{"compound": "Nb2Mo2C3", "space_group": "C2/m", "system": "dilute Sc solute", "method": "DFT-r2SCAN", "solution enthalpy ΔH_sol of scandium [eV]": -2.03, "E_sol(Sc) at the solubility limit [eV]": -0.36, "change in supercell volume due to one Sc atom [Å³]": 0.4}
{"compound": "tetragonal NbPr2SbO8", "space_group": "No. 119", "method": "DFT-r2SCAN", "shear modulus G [GPa]": 40, "Young's modulus E [GPa]": 107}
{"compound": "tetragonal AlMg2AgTe4", "space_group": "No. 121", "method": "HSE06+D3", "average volume per atom [Å³ per atom]": 30.6}
{"compound": "orthorhombic SnRh2Ba2", "space_group": "No. 71", "system": "(001) surface", "method": "DFT-r2SCAN", "surface energy σ [J m-2]": 0.47}
{"compound": "orthorhombic CuHf2N", "space_group": "No. 63", "method": "DFT-r2SCAN", "bulk modulus B [GPa]": 181}
{"compound": "Zn2SiSe4", "space_group": "I-4", "method": "DFT-r2SCAN", "mass density [g/cm^3]": 4.83, "decomposition energy (negative if stable) [meV atom⁻¹]": 25, "cohesive energy [eV/atom]": 3.22}
{"compound": "rhombohedral USrBa2O6", "space_group": "No. 148", "method": "DFT-HSE06", "calculated bandgap [eV]": 4.21}
{"compound": "orthorhombic In3AsSe3", "space_group": "No. 25", "method": "DFT-r2SCAN", "shear modulus G [GPa]": 15, "Young's modulus E [GPa]": 38}
{"compound": "orthorhombic Pd2LaLi", "space_group": "No. 59", "system": "(110) surface", "method": "DFT-r2SCAN", "work function φ [eV]": 3.21}
{"compound": "triclinic ZnTa8Zr7C16", "space_group": "No. 2", "method": "DFT-r2SCAN", "bulk modulus B [GPa]": 275}
{"compound": "monoclinic ZnCd2S3", "space_group": "No. 9", "method": "DFT-r2SCAN", "high-frequency dielectric constant ε∞ (r2SCAN)": 5.50}
{"compound": "tetragonal In4GeAs2Te", "space_group": "No. 121", "method": "DFT-HSE06", "calculated direct band gap [eV]": 0.33, "calculated band gap with SOC [eV]": 0.16}
{"compound": "KInCr2O8", "space_group": "R-3", "method": "r2SCAN+rVV10", "average volume per atom [Å³ per atom]": 13.7}
{"compound": "Fe3PdSb8", "space_group": "P2/m", "method": "DFT-r2SCAN", "bulk modulus B [GPa]": 84}
{"compound": "cubic GaY3", "space_group": "No. 221", "method": "DFT-r2SCAN", "formation energy [eV/atom]": -0.25}
{"compound": "orthorhombic germanium(II) selenide", "measured": "smallest direct gap = 1.15 eV (single crystal, room-temperature absorption), band gap = 1.2 eV (optical)", "method": "DFT-HSE06", "calculated direct band gap [eV]": 1.38, "calculated band gap with SOC [eV]": 1.36}